First-principles data

1. delafossite PdCoO2 in R-3m, Te substituting for Co, 1 in 7: OFR2 mean density of states in a window of roughly ±0.4 eV centred on E_F 0.449 states/eV per atom
2. Zn₇Pd₂Zr₃ in C2/m: r2SCAN meta-GGA mean density of states in a window of roughly ±0.4 eV centred on E_F 0.793 states/eV per atom
3. Ga₄CoIrSc₂ in Amm2, (010) facet, 4.1 Å thick film: r2SCAN meta-GGA nearest-neighbor distance averaged over all atoms 2.437 Å, geometric slab thickness excluding atomic radii 2.617 Å, closest atom–atom distance 2.309 Å
4. In7AlAs8 in R3m, neutral As vacancy (site 7 of 8), 48-atom cell, from the pure elements: r2SCAN+D3(BJ)-ATM (remark: doubtful: it includes the strain energy of another functional's geometry) formation energy E_f 3.01 eV
5. pyrite-type GeN₂, (001) facet, 11.7 Å thick film: HSE06 hybrid DFT computed band gap 2.43 eV
6. Ga₂MnO₄ in C2/m: DFT (PBEsol) (remark: not the ground state) net magnetization 0.71 μB/atom
7. GaInS₃ in P6₁: HISS computed largest energy gap near the Fermi level 3.790 eV, computed HOMO-LUMO energy gap ΔE_HL 3.790 eV [experimental value: band gap = 2.73 eV (imaging spectroscopic ellipsometry)]
8. PbZr₂C in P6₃/mmc, neutral zirconium antisite on the lead site (Zr_Pb), simulation box of 32 atoms: r2SCAN+SOC mean density of states in a window of roughly ±0.4 eV centred on E_F 0.481 states/eV per atom
9. HfO in P-62m: r2SCAN meta-GGA unit-cell parameter a 5.209 Å, lattice parameter c 3.176 Å, theoretical density 12.98 g/cm^3, nearest-neighbor distance averaged over all atoms 2.161 Å, average distance from Hf to its 3 nearest neighbors 2.200 Å
10. PtIr₅Hf₂ in Pbam, neutral hydrogen interstitial (Hᵢ), simulation box of 32 atoms: MS-PBEl mean density of states in a window of roughly ±0.4 eV centred on E_F 0.521 states/eV per atom
11. Cu₄AuCa in F-43m, neutral copper-site vacancy (V_Cu), simulation box of 24 atoms: DFT (PBEsol) mean density of states in a window of roughly ±0.4 eV centred on E_F 0.381 states/eV per atom
12. InY₆Te₅ in C2/m, neutral yttrium-site vacancy (V_Y) (site 1 of 2), 36-atom supercell, referenced to the pure elements: r2SCAN meta-GGA formation energy E_f 1.24 eV
13. In3GaAl4As8 in Pm: DFT (PBEsol) formation energy per atom -0.32 eV atom⁻¹
14. Mg3Cd3S2Te4 in P1, Sb substituting for Te (site 3 of 4), 1 in 12: PET-OMAD-S (machine-learned potential) substitutional energy 1.47 eV
15. NiVSrAs₂ in I-4m2, neutral vanadium-site vacancy (v_V), simulation box of 25 atoms: optPBE-vdW mean density of states in a window of roughly ±0.4 eV centred on E_F 0.598 states/eV per atom, near-E_F spin polarization 1.81 %, total magnetic moment per cell 0.240 μB, largest atomic spin magnetic moment 0.093 μB
16. InMo₃S₃ in P6₃/m, (0001) facet, 8.8 Å thick film: DFT (PBEsol) surface energy σ 1.03 J/m²
17. AuVNb₂ in P4/mmm, (110) facet, 6.8 Å thick film: HSE06 hybrid DFT mean density of states in a window of roughly ±0.2 eV centred on E_F 0.514 states/eV per atom
18. Th₂Ge in I4/mcm, (101) facet, 6.9 Å thick film: r2SCAN meta-GGA nearest-neighbor distance averaged over all atoms 3.058 Å, geometric slab thickness excluding atomic radii 5.194 Å, closest atom–atom distance 2.989 Å
19. rock salt SrS, (110) facet, 8.4 Å thick film: vdW-DF electron affinity χ 1.56 eV
20. Hg₅Mn₂, (100) slab, ~10 Å thick, outermost Hg replaced by Au: r2SCAN meta-GGA E_vac − E_F 4.46 eV
21. Al₂TiSr₂BaO₉ in P-3m1: WC (remark: doubtful: it includes the strain energy of another functional's geometry) formation energy per atom -2.98 eV atom⁻¹
22. Sn₂Ti₂ZrS₁₀, arsenic at the sulfur position (As_S) (next to 3 Ti) in a sheet, substituted fraction x = 1/30: DFT-LDA E_vac − E_F 6.13 eV
23. Cr₂ScRbO₈ in C2/m, neutral lithium interstitial (Liᵢ), simulation box of 36 atoms: r2SCAN meta-GGA total magnetic moment per cell 1 μB, largest atomic spin magnetic moment 0.765 μB
24. Au₃YCa₂ in Cmmm, neutral calcium-site vacancy (V_Ca), 24-atom supercell, referenced to the pure elements: MS-B86bl (remark: doubtful: it includes the strain energy of another functional's geometry) formation energy E_f 1.53 eV
25. Al₃IrCa₃Si₂ in P-62m, (10-10) facet, 17.8 Å thick film: rMS-RPBEl (remark: doubtful: it includes the strain energy of another functional's geometry) surface energy σ 0.97 J/m²
26. Ni2InO4 in I41/amd, H substituting for O, 1 in 16: HSE06 hybrid DFT near-E_F spin polarization 100 %, total magnetic moment per cell 13 μB, largest atomic spin magnetic moment 1.669 μB
27. Co₂CaSiP in I4mm, neutral silicon-site vacancy (V_Si), 25-atom supercell, referenced to the pure elements: TM (remark: doubtful: it includes the strain energy of another functional's geometry) formation energy E_f 3.24 eV
28. MnMg₂O₃ in C2/m, lithium at the magnesium position (Li_Mg), substituted fraction x = 1/8: r2SCANh (remark: doubtful) computed largest energy gap near the Fermi level 1.467 eV
29. Zn₂Hg₂S₃Se in Cm: vdW-DF-cx hole conductivity effective mass (directional harmonic mean) 0.183 mₑ
30. Pt₄S₃Se₄Te in P1, nitrogen at the sulfur position (N_S) (site 2 of 3), substituted fraction x = 1/6: r2SCAN+D3(BJ) unit-cell parameter a 3.672 Å, unit-cell edge length b 6.346 Å, lattice parameter c 10.94 Å, average bond length at the dopant site (3 nearest neighbors) 2.206 Å, volume change per atom -3.607 %
31. AlWNbC in P-3m1: MS1 mean density of states in a window of roughly ±0.4 eV centred on E_F 0.408 states/eV per atom
32. Cd₃Mg₃S₄Te₂ in Cm, neutral magnesium self-interstitial (Mgᵢ), simulation box of 36 atoms: HSE06 hybrid DFT (remark: doubtful: a label or description may not fit the structure that was computed) computed largest energy gap near the Fermi level 0.757 eV, computed HOMO-LUMO energy gap ΔE_HL 0.000 eV